First-principles data

r2SCAN+D3(BJ)-ATM predicts that Sb substituting for Ta in LaTaO4 (Cmc21) (1 in 4) has a calculated largest spacing between adjacent energy levels near the Fermi level of 4.173 eV and a calculated HOMO-LUMO gap of 4.173 eV.
LDA predicts that Zn₄YMg₈ (I4/mmm, no. 139) has a near-Fermi-level density of states (DOS, window half-width ≈ 0.4 eV) of 0.329 states/eV per atom.
TM predicts that a (0001) slab of Ni₃W (P6₃/mmc, no. 194) (8.4 Å film) has a near-Fermi-level density of states (DOS, window half-width ≈ 0.2 eV) of 0.755 states/eV per atom.
PBEsol gives neutral interstitial Mg in Zn₄Cd₂MgTe₇ (R3m, no. 160) (42-atom cell, from the pure elements) a formation energy E_f of 0.98 eV.
TPSSh gives an As-on-vanadium substitution (5-fold site) in V₂O₅ (P1̄, no. 2) (1 in 8) a calculated largest spacing between adjacent energy levels near the Fermi level of 2.379 eV and a calculated HOMO-LUMO gap of 2.379 eV. Measurements on undoped V2O5 (orthorhombic alpha-V2O5, Pmmn) find an optical gap of 2.47 eV (powder, UV-Vis absorption).
HSE06 gives neutral interstitial Hg in Hg₆CdTe₇ (P1, no. 1) (28-atom cell, from the pure elements) (remark: doubtful: it includes the strain energy of another functional's geometry) a formation energy E_f of 1.66 eV.
PET-OMat-S (machine-learned potential) gives a (010) slab of Ni₃Pd (C2/m, no. 12) (3.9 Å film) a surface formation energy of 2.01 J/m².
PBEsol gives a (010) slab of ordered Mg₀.₅Hg₀.₅S (Cm, no. 8) (8.2 Å film) a VBM depth below vacuum of 6.13 eV.
r2SCAN+D3(BJ) gives a 2D sheet of Ga₂Te₅ (Cmc2₁, no. 36) (1 layer) a cleavage energy E_cl of 0.30 J/m².
r2SCAN predicts that AlV₄B₅ (Amm2, no. 38) has a formation energy from the elements of -0.64 eV atom⁻¹.
PBEsol predicts that a (112̄0) slab of Cu₂Ni₃Ru (P3m1, no. 156) (6.3 Å film) has an average nearest-neighbor distance of 2.395 Å, an extent of the slab's atomic coordinates along the surface normal of 4.996 Å and a shortest nearest-neighbor distance of 2.321 Å.
HSE06 gives a neutral V vacancy in Ti2VC2 (C2/m) (30-atom cell, from the pure elements) (remark: doubtful: it includes the strain energy of another functional's geometry) a formation energy E_f of 4.07 eV.
r2SCAN gives PtCo₄Ir₃ (P4mm, no. 99) a magnetic moment of 1.21 μ_B/atom.
vdW-DF2 gives V substituting for Si in orthorhombic SiSe2 (Ibam) (1 in 12) a calculated largest spacing between adjacent energy levels near the Fermi level of 0.761 eV and a calculated HOMO-LUMO gap of 0.761 eV. Experiment gives undoped SiSe2 (phase not stated) a band gap of 2.4 eV.
rev-vdW-DF2 predicts that a neutral interstitial C atom in Sn₄AgAuPd₂ (P3̄m1, no. 164) (32-atom cell) has a near-Fermi-level density of states (DOS, window half-width ≈ 0.4 eV) of 0.388 states/eV per atom.
HSE06 gives ordered In₀.₅Ga₀.₅As (Cmmm, no. 65) a cell volume per atom of 27.1 Å^3/atom.
rev-vdW-DF2 gives a Bi-on-Se substitution in 2H-NbSe₂ (1 in 36) (remark: doubtful: the cells may differ in a second way, such as a distortion that only some of them made, so their differences needn't come from the stated change) a near-Fermi-level density of states (DOS, window half-width ≈ 0.4 eV) of 0.699 states/eV per atom.
HSE06 gives Hf4Zr4CN7 (Cm) a near-Fermi-level density of states (DOS, window half-width ≈ 0.4 eV) of 0.253 states/eV per atom.
r2SCAN+rVV10 predicts that Ga substituting for Al (2-fold site) in RhAl3 (P42/mnm) (1 in 24) has an energy of substitution of 0.14 eV.
rev-vdW-DF2 gives a neutral Nb vacancy in PtNb₂Si₂ (P4/mbm, no. 127) (30-atom cell) a near-Fermi-level density of states (DOS, window half-width ≈ 0.4 eV) of 0.507 states/eV per atom.
PBEsol gives a Ge-on-Sb substitution (site 1 of 2) in Sr₈Sb₅Te (I4̄, no. 82) (1 in 10) an energy of substitution of 1.72 eV.
HISS predicts that a (101̄0) slab of GaLa₆Sb₂ (P6̄2m, no. 189) (22.1 Å film) (remark: doubtful: it includes the strain energy of another functional's geometry) has a surface formation energy of 0.74 J/m².
PBEsol gives a (100) slab of ordered Sn₁.₅Ge₂.₅C (Imm2, no. 44) (7.7 Å film) a near-Fermi-level density of states (DOS, window half-width ≈ 0.2 eV) of 0.264 states/eV per atom.
r2SCAN gives a (010) slab of ZnPtSr₂ (P2₁/m, no. 11) (4.4 Å film) an E_vac − E_F of 2.65 eV.